With BEEF-vdW, we obtain for ordered PbSnS0.5Se1.5 [Pmm2, orthorhombic] (uniaxially strained by -1.5% along [010]) (remark: without LO-TO splitting) an ω_max(Γ) of 183 cm^-1. Calculations on WO3 [P-421m, tetragonal] (under biaxial strain of -0.75% in the (100) plane) with r²SCAN (remark: doubtful: the cells may differ in a second way, such as a distortion that only some of them made, so their differences needn't come from the stated change) yield a calculated energy gap of 1.92 eV. Experiment gives unstrained WO3 (monoclinic, P21/c) a band gap of 2.8 eV. With rMS-RPBEl, we obtain for CdAg2SiSe4 [I-42m, tetragonal] (uniaxially strained by -0.5% along [001]) an E(ε) − E(0) of 0.073 meV/atom and a σ_uniaxial (tensile > 0) of -0.143 GPa. Calculations on MgInAlSe4 [I-4] with r²SCAN (remark: without LO-TO splitting) yield an ω_max(Γ) of 366 cm^-1. With HSE06+BSE, we obtain for TaNa3SSe3 [R3m, rhombohedral] an Eb (lowest direct exciton) of 2.349 eV and a first bright exciton energy EX of 1.855 eV. With Stillinger-Weber (force field), we obtain for ordered Cd0.6Hg0.4S [R3m, rhombohedral] (uniaxially strained by -1% along [0001]) (remark: without LO-TO splitting) an ω_max(Γ) of 380 cm^-1. With GGA-PBEsol, we obtain for Zn2HgBeS4 [I-42m, tetragonal] a θD^el of 323.9 K. With HISS+SOC, we obtain for ScAgS2 [P3m1] (remark: without LO-TO splitting) an ω_max(Γ) of 369 cm^-1. With r²SCAN, we obtain for SiCO2Cl [C2/m, monoclinic] a softest optical mode frequency at q = 0 (negative if unstable) of 32.66 cm^-1, a mean clamped-ion dielectric constant of 2.833 and a static refractive index n(0) averaged over directions of 1.683. Calculations on hexagonal Li3Sb [P63/mmc, hexagonal] with B1WC yield a calculated smallest direct gap of 2.596 eV. Experiment gives Li3Sb (Fm-3m) a smallest direct gap of 3.1 eV (film, optical). Calculations on Zn4BeSe4Te [Cm, monoclinic] with HSE yield a formation energy from the elements of -0.80 eV/atom. Calculations on TlCdKCl6 [P312, trigonal] with GGA-PBEsol yield an average electron effective mass of 0.80 mₑ.